formula, space group, system, experimental value, method, remark, atomic volume [Å3/atom]
Cd2SSe, R3m, +1% biaxial strain in the (0001) plane, -, PET-OMAD-S (machine-learned potential), -, 26.7
tetragonal Ba₂PbSnO₆, #123, -, -, PBE, -, 15.6
cubic BaSrNb₂O₆, #225, -, -, MACE-MPA-0 (machine-learned potential), -, 13.9
orthorhombic TiTaO₄, #65, -, -, PBE, -, 11.5
Ti2Ta2NbVC6, Amm2, -1.5% uniaxial strain along [001], -, r2SCAN, -, 10.4
tetragonal NbZrCN, #123, at 16 GPa, -, PBEsol, -, 10.8
Cu2Cd5, P63/mmc, +1.5% uniaxial strain along [0001], -, PBE+D3(BJ), -, 18.0
rhombohedral Ti₂VWMn₄, #166, -, -, PBEsol, -, 12.4
anti-Ruddlesden-Popper Sr₄P₂O, #139, +3% biaxial strain in the (001) plane, -, PET-OMAD-S (machine-learned potential), -, 26.8
CeLaTa2S2, P4mm, -, -, PBE, -, 24.1
rhombohedral ordered ZrSi₁.₅Ge₂.₅, #160, -, -, PBE, -, 24.5
α-cristobalite SiO₂, #92, -, volume 14.27 Å³/atom (diffraction), Tersoff (force field), -, 15.3
TaVCN, P31m, +0.75% uniaxial strain along [11-20], -, PBEsol, -, 9.9
rhombohedral BaTiO₃, #160, -1.5% uniaxial strain along [0001], unstrained BaTiO3 (R3m): volume 12.84 Å³/atom (diffraction), rigid-ion Morse (force field), doubtful, 12.7
YScIn2Al2N6, P3m1, +0.5% uniaxial strain along [0001], -, PBEsol, -, 11.3
tetragonal CaBi₂Pb, #123, -, -, TPSS, -, 30.6
Sc2InGaN4, P21/m, -0.8% biaxial strain in the (001) plane, -, PET-OMat-S (machine-learned potential), -, 11.4
polar orthorhombic ZrO₂, -, -, volume 11.28 Å³/atom (diffraction), PBEsol, -, 11.2
W4Se3Te5, Pm, +0.5% biaxial strain in the (001) plane, -, r2SCAN+D3(BJ), -, 24.3
wurtzite InN, #186, -, volume 15.39 Å³/atom (diffraction), PBEsol, -, 15.4
CdMgF4, Cmmm, -, -, PBE+U, -, 13.6
trigonal BaZnSe₂, #156, at 0.5 GPa, -, PBE, -, 34.0
cubic InS, #216, -, InS (Pnnm): volume 23.29 Å³/atom (diffraction), PBE+D3(BJ), -, 30.1
cubic Pb₂FeH₆, #225, -, -, PBE, -, 11.3
hexagonal LiCl, #186, -, LiCl (Fm-3m): volume 17.00 Å³/atom (diffraction), r2SCAN, -, 20.2
monoclinic AlB₅N₆, #8, -2.4% biaxial strain in the (100) plane, -, PET-MAD-S 1.6 (machine-learned potential), -, 6.4
rhombohedral LiAlPI, #160, -, -, LDA, -, 24.4
Li6O2ClBr, P4/mmm, -2% biaxial strain in the (001) plane, -, MACE-MPA-0 (machine-learned potential), -, 12.1
orthorhombic ordered Cd₀.₅Zn₀.₅O, #26, +2% uniaxial strain along [001], -, PBE, -, 14.5
SnGe3S4, C2/m, -2% biaxial strain in the (001) plane, -, LDA, -, 19.4
monoclinic MgZn₅O₆, #8, +2.4% biaxial strain in the (001) plane, -, vdW-DF-cx, -, 12.2
CaGaN, P4/nmm, -1.6% biaxial strain in the (001) plane, unstrained CaGaN (P4/nmm): volume 16.05 Å³/atom (diffraction), PET-OMAD-S (machine-learned potential), -, 15.2